DFT results

We ran HSE on orthorhombic Ca2 Ga2 O5 [Pnma] and found that its calculated band gap is 4.0 eV.

When cubic Cs2 S1 [Fm-3m] is calculated with HSE06+D3, the volume is 42 Å³/atom. As measured, Cs2 S1 (Pnma) has a volume of 39.93 Å³/atom (diffraction).

We ran r²SCAN on rhombohedral Sb2 Se2 Te1 [R3m] and found that its volume is 30 Å³/atom. Measurements on it find a volume of 28.79 Å³/atom (diffraction).

We ran r2SCAN+U on monoclinic Cu1 Fe1 O6 Sm2 [P2_1/c] and found that its density is 7.53 g/cm³ and its energy above competing phases is 13 meV/atom.

When AcBeSi [P63/mmc] is calculated with r²SCAN, the volume is 22 Å³/atom.

When tetragonal Fe1 H5 Mn2 [P4/nmm] (double counting: fixed, bands: r2scan, kelvin: 600) is calculated with r2SCAN+DMFT at 600 K with a fixed double counting, the resistivity's change with a tenth of the assumed scattering rate is 1 %, the paramagnet's power factor at 600 K by DMFT is 1.3 μW/(cm K²) and the paramagnet's electronic thermal conductivity at 600 K by DMFT is 3.0 W/(m K).

When rhombohedral K1 Lu1 Mg6 S6 Se2 [R-3m] (temperature: 300) is calculated with r²SCAN, the lattice thermal conductivity along c at 300 K by the Boltzmann equation in r2SCAN is 2.23 W/(m K).

We ran r²SCAN on an orthorhombic H3 Li2 Pd2(021) slab [Cmmm] and found that its surface energy is 0.8 J/m2.

We ran r2SCAN+rVV10 on a triclinic Br2 Cl1 I3 Nb1 Tl1(01-1) slab [P1] and found that its surface energy is 0.2 J/m2.

When a cubic Li2 Pd1 Sn1(110) slab [F-43m] is calculated with r²SCAN, the surface energy is 0.9 J/m2.

When trigonal Dy1 N2 Se1 Ta1 [P3m1] is calculated with r2SCAN with independent particles and G0W0's gap, at long wavelengths, the long-wave birefringence by independent particles is 0.129 and the long-wave refractive index by independent particles is 2.96.

When orthorhombic As2 Sr2 Zn1 [Ibam] is calculated with HSE, the calculated least direct gap is 1.49 eV.

When YRh(BO3)2 [R32] is calculated with Boltzmann equation in r2SCAN, the share of the lattice thermal conductivity that is tunnelling between modes at 300 K by the Boltzmann equation in r2SCAN is 6.48 % and the mean width of the phonons, as a share of their frequency, at 300 K by the Boltzmann equation in r2SCAN is 1.49 %.

When monoclinic As4 B2 Ge1 O11 [C2] is calculated with HSE, the calculated band gap is 5.3 eV.

We ran LDA on the (10-11) surface of BaAgP3 [R-3m] and found that its surface energy is 0.3 J/m2.

We ran r2SCAN+rVV10 on rhombohedral Hf1 Mn1 Se6 Si2 [R3] (temperature: 300) and found that its share of the heat-carrying phonons' scattering that is by four-phonon collisions at 300 K by the Boltzmann equation in r2SCAN is 5.1 % and its free path beyond which half of the heat is carried at 300 K by the Boltzmann equation in r2SCAN is 58.0 nm.